PBEsol predicts that tetragonal TaV5W2 (#139) has a V/N of 14.2 Å3/atom.

r²SCAN predicts that tetragonal As2B3Sb (#119) (at 5 GPa) has a V/N of 14.6 Å3/atom.

PET-MAD-S 1.6 (machine-learned potential) gives GaAlAs2 (Pmm2) a V/N of 22.9 Å3/atom.

MACE-MPA-0 (machine-learned potential) gives Cu4P (I4/m) a V/N of 12.1 Å3/atom.

PBEsol predicts that tetragonal Al3CaFe2 (#123) (remark: doubtful: it relaxed to a cell whose proportions differ from the given one's by over 8%) has a V/N of 14.9 Å3/atom.

PBEsol gives Li2AuGa (F-43m) a V/N of 14.5 Å3/atom. In experiments on Li2AuGa (F-43m), the volume is 14.81 Å³/atom (diffraction).

SevenNet-0 (machine-learned potential) gives tetragonal Mo5V3 (#123) (-1% biaxial strain in the (001) plane) a V/N of 14.8 Å3/atom.

r²SCAN gives monoclinic Ba2Cu3O6Sr (#12) a V/N of 14.5 Å3/atom.

PBEsol predicts that monoclinic Mg6STe5 (#6) has a V/N of 31.3 Å3/atom.

LDA predicts that MnRh2Ga (Fm-3m) (+1.5% uniaxial strain along [001]) has a V/N of 13.0 Å3/atom.

HSE06 predicts that YZr2Rh3 (P4/mmm) has a V/N of 18.6 Å3/atom.

optB86b-vdW predicts that orthorhombic Ge3SiTiW (#38) has a V/N of 15.3 Å3/atom.

r²SCAN gives B19 IrMo (#51) a V/N of 14.7 Å3/atom. Experimentally, it has a volume of 14.64 Å³/atom (diffraction).

LDA gives C40 vanadium disilicide (#180) (+2% biaxial strain in the (11-20) plane) a V/N of 12.7 Å3/atom. In experiments on unstrained VSi2 (P6422), the volume is 12.82 Å³/atom (diffraction).

r²SCAN+D3(BJ) predicts that triclinic sulfur dioxide (#1) (at 0.5 GPa) has a V/N of 17.0 Å3/atom. Experimentally, SO2 (Aea2) at ambient pressure has a volume of 18.45 Å³/atom (143 K, diffraction).

r²SCAN predicts that tetragonal Ac2Br2SSe (#115) has a V/N of 33.3 Å3/atom.

GFN1-xTB (tight binding) predicts that orthorhombic ordered Ge0.2Si0.8C (#44) has a V/N of 11.5 Å3/atom.

r²SCAN predicts that fluorite-type Al2Cu (Fm-3m) has a V/N of 15.7 Å3/atom. In the lab, Al2Cu (I4/mcm) shows a volume of 14.96 Å³/atom (diffraction).

r²SCAN gives cubic Cl6Cs2IrLi (#225) a V/N of 25.9 Å3/atom.

PBEsol predicts that KLiSe (P4/nmm) has a V/N of 23.8 Å3/atom. Measurements on KLiSe (P4/nmm) find a volume of 24.62 Å³/atom (diffraction).

LDA predicts that trigonal GeSe3Sn2 (#156) (-1.6% biaxial strain in the (11-20) plane) has a V/N of 23.7 Å3/atom.

TM gives hexagonal Ag5Pt (#189) a V/N of 16.5 Å3/atom.

PET-OMAD-S (machine-learned potential) predicts that tetragonal Ga2MgZr (#123) has a V/N of 17.5 Å3/atom.

PBEsol gives high-pressure clinoenstatite (MgSiO3) (C2/c) a V/N of 10.1 Å3/atom. As measured, MgSiO3 (Pbca) has a volume of 10.42 Å³/atom (diffraction).